Computed values

With HSE03, we obtain for an arsenic substitutional on tellurium (AsTe) in a sheet of Y₂Te₂Se (substituted fraction x = 1/14) a computed max. energy gap near EF of 0.993 eV, a computed E_LUMO − E_HOMO of 0.000 eV and a maximum spin magnetic moment on a single atom of 0.149 μ_B.

Calculations on a potassium substitutional on sodium (KNa) (site 3 of 3) in Na₅Cl₄Br in C2/m (substituted fraction x = 1/15) with HSE06+D3(BJ) yield a computed max. energy gap near EF of 5.511 eV and a computed E_LUMO − E_HOMO of 5.511 eV.

As measured, InGaZnO4 (R-3m) has a band gap of 3.27 eV (powder, optical gap). Calculations on InGaZnO₄ in R3m with SCAN yield a computed max. energy gap near EF of 1.672 eV and a computed E_LUMO − E_HOMO of 1.672 eV.

Calculations on Al₂CS in R3m (biaxially strained by -3.6% in the ordered crystal's own (0001) plane) with r2SCAN yield a computed max. energy gap near EF of 0.980 eV and a computed E_LUMO − E_HOMO of 0.980 eV.

Calculations on GaAlAsSb in Pmm2 with r2SCAN yield a computed max. energy gap near EF of 0.465 eV and a computed E_LUMO − E_HOMO of 0.465 eV.

Calculations on a zinc substitutional on aluminum (ZnAl) (next to 1 Al and 3 S) in Al₂SeS in P6̄m2 (substituted fraction x = 1/16) with PBE+D3(BJ) (remark: doubtful: the moment doesn't fit the electron count, so bands are partly filled on this k-mesh) yield a computed max. energy gap near EF of 0.948 eV and a computed E_LUMO − E_HOMO of 0.000 eV.

With HSE06, we obtain for a gallium substitutional on indium (GaIn) in Y₃InN₄ in I4/mmm (substituted fraction x = 1/4) a computed max. energy gap near EF of 1.782 eV and a computed E_LUMO − E_HOMO of 1.782 eV.

With optB88-vdW, we obtain for Si₆GeC₅ in P31m a computed max. energy gap near EF of 1.676 eV and a computed E_LUMO − E_HOMO of 1.676 eV.